DFT results

Within PBEsol, Li2TaNbO4 (P-6m2) (3 + 3 superlattice) is found to have a formation energy of -2.5 eV per atom.
Within PET-OMat-S (machine-learned potential), InBAl₄P₂Sb₄ (Pmm2, #25) (superlattice with 1/1 periodicity) is found to have a formation energy of 0.0 eV per atom.
TlSnBi (P3m1) was studied in PBEsol, where its formation energy equals 0.0 eV per atom.
WFeCo₄ (F4̄3m, #216) was studied in PET-OMat-S (machine-learned potential), where its formation energy equals 0.1 eV per atom.
A sheet of CaMgSbI was studied in rVV10, where its formation energy equals -1.1 eV per atom.
RbAgCdSe₂ (I4̄m2, #119) was studied in LDA (remark: doubtful: it includes the strain energy of another functional's geometry), where its formation energy equals -0.6 eV per atom.
Within r2SCAN, ScGa₂ (P6/mmm, #191) is found to have a formation energy of -0.6 eV per atom.
In the lab, GeS2 (P21/c) shows a formation enthalpy of -125 kJ/mol, or -0.431 eV per atom (at 298 K, by fluorine bomb calorimetry). 1T-GeS2 (P-3m1) was studied in TM (remark: doubtful: it includes the strain energy of another functional's geometry), where its formation energy equals -0.4 eV per atom.
NbSe (P-6m2) was studied in HSE06 (remark: doubtful: it includes the strain energy of another functional's geometry), where its formation energy equals -0.7 eV per atom.
Hg₂SnGeAs₂P₂ (P4̄, #81) (superlattice with 2/2 periodicity) was studied in vdW-DF2 (remark: doubtful: it includes the strain energy of another functional's geometry), where its formation energy equals 0.2 eV per atom.
Within AM05, Ti₃Hf (P6₃/mmc, #194) (remark: doubtful: it includes the strain energy of another functional's geometry) is found to have a formation energy of 0.0 eV per atom.
Within PBEsol, Sr₂OTe (P4/nmm, #129) (remark: doubtful: two programs disagree under PBEsol) is found to have a formation energy of -2.3 eV per atom.
Within LDA, Sc₄Os₃Ru₃Co₂ (R3̄m, #166) (superlattice with 1/1 periodicity) (remark: doubtful: it includes the strain energy of another functional's geometry) is found to have a formation energy of -0.4 eV per atom.
Within r2SCAN, VMoGe₄ (Cmmm, #65) (superlattice with 1/1 periodicity) is found to have a formation energy of -0.1 eV per atom.
Within TPSS, Ag₄Au₂InSn (P3m1, #156) (superlattice with 1/1 periodicity) is found to have a formation energy of 0.0 eV per atom.
Ta₂Co₃Ru (R3̄m, #166) was studied in PBEsol, where its formation energy equals -0.2 eV per atom.
Within r2SCAN, Nb₂CrIr (P4/mmm, #123) is found to have a formation energy of -0.2 eV per atom.
Within AM05, SrCaAg2As2 (P-3m1) is found to have a formation energy of -0.8 eV per atom.
Within r2SCAN, Mg2TiGeO6 (C2/m) (1 + 1 superlattice) is found to have a formation energy of -2.7 eV per atom.
Ba₂Sr₂AgAuO₄F₂ (C2/m, #12) (superlattice with 4/4 periodicity) was studied in HSE06, where its formation energy equals -2.4 eV per atom.